DFT results

Within r2SCAN+rVV10, from the optical spectrum, SrC6H (R3m) is found to have a plasma frequency ωp of the free electrons of 4.66 eV.
Within r²SCAN, Ra5Ge3 (I4/mcm) is found to have a calculated energy gap of 0.00 eV.
When AgI (phase not stated) is measured, the formation enthalpy is -61.84 kJ/mol (298 K). AgI (Cmcm) was studied in r²SCAN, where its ΔHf equals -0.28 eV atom⁻¹.
HoZrSb (I4/mmm) was studied in r²SCAN, where its volume equals 25.0 Å3/atom.
Within PBE, TiAu2Cd (Fm-3m) is found to have a ΔHf of -0.30 eV atom⁻¹.
ilmenite AgSbO3 (R-3) was studied in r²SCAN, where its mass density equals 6.67 g/cm3, its ΔE vs. competing phases equals 19 meV/atom and its cohesive energy equals 3.92 eV atom⁻¹.
LaMoCrB6 (Imm2) was studied in r²SCAN, where its ΔHf equals -0.50 eV atom⁻¹.
TlCa2SbTe4 (C2/c) was studied in r2SCAN+rVV10, where its ΔHf equals -1.02 eV atom⁻¹.
Within r²SCAN, PbYCuSe3 (Cmcm) is found to have a ΔHf of -1.19 eV atom⁻¹.
In experiments on BiOCl (P4/nmm), the density is 7.72 g/cm³ (tetragonal, 298 K). Within r2SCAN+D4, tetragonal BiOCl is found to have a mass density of 7.70 g/cm3 and a ΔE vs. competing phases of -112 meV/atom.
Ti2O3(CNO)2 (C2/m) was studied in r2SCAN+rVV10 (remark: without LO-TO splitting), where its maximum zone-center phonon frequency (no LO-TO splitting) equals 2265 cm^-1.
NiFeP2S2 (P21/c) was studied in r²SCAN, where its mass density equals 4.99 g/cm3, its ΔE vs. competing phases equals 89 meV/atom and its cohesive energy equals 4.05 eV atom⁻¹.
HgSiF6 (R-3m) was studied in r²SCAN, where its ΔHf equals -2.69 eV atom⁻¹.
NbCrSi (P-62m) was studied in PBE, where its volume equals 14.1 Å3/atom.
Within r2SCAN+rVV10, from the Fermi surface, SrInN (P4/nmm) is found to have a mean plasma frequency of 3.88 eV.
Within r2SCAN+rVV10, TlPO4 (Cmcm) is found to have an ω_max(Γ) without LO-TO splitting of 1097 cm^-1, a Raman shift of the strongest line from 120 to 400 cm⁻¹ of 200 cm^-1, a scattering efficiency S of the strongest band at Raman shifts from 120 to 400 cm⁻¹ of 497.4 10⁻⁹ per cm and steradian, a total Raman dS/dΩ (non-LO modes, 120–400 cm⁻¹) of 741.0 10⁻⁹ per cm and steradian and a fraction of the full spectrum's integrated Raman intensity due to the strongest line from 120 to 400 cm⁻¹ of 40 %.
Within r²SCAN, Li2CaMg3 (P6/mmm) is found to have a mass density of 1.38 g/cm3, a ΔE vs. competing phases of 66 meV/atom, a cohesive energy of 1.75 eV atom⁻¹ and a DOS(EF) of 0.57 per eV per atom.
MgThN2 (R-3m) was studied in r²SCAN, where its net magnetic moment μ equals 0.00 μB/atom.
HfGeSi (Cmcm) (compare: mixture) was studied in PBE against the same mixture, where its formation energy from competing phases (GGA-PBE) equals 28 meV/atom.
Within r²SCAN, ScMo2AlC2 (P63/mmc) is found to have a mass density of 6.26 g/cm3, a ΔE vs. competing phases of 3 meV/atom, a cohesive energy of 6.12 eV atom⁻¹ and a DOS(EF) of 0.51 per eV per atom.
Within r²SCAN, Ca2InS2I3 (C2/m) is found to have a net magnetic moment μ of 0.00 μB/atom.
ZrGe3 (Cmcm) was studied in PBEsol with the coupling to phonons, where its linear specific heat coefficient equals 3.64 mJ/(mol K²).
When Ca2BiVO6 (Cmc21) is measured, the static permittivity is 11.9 (by microwave resonance, on a polycrystal). Within r²SCAN, Ca2BiVO6 (Cmc21) is found to have a static εr of 12.3.
Within a learned potential, Reuss's bound at 300 K, on a structure that the potential relaxed and DFT didn't, YCd2 (P6/mmm) is found to have a MLIP-predicted bulk modulus (Reuss average) at room temperature of 57.7 GPa.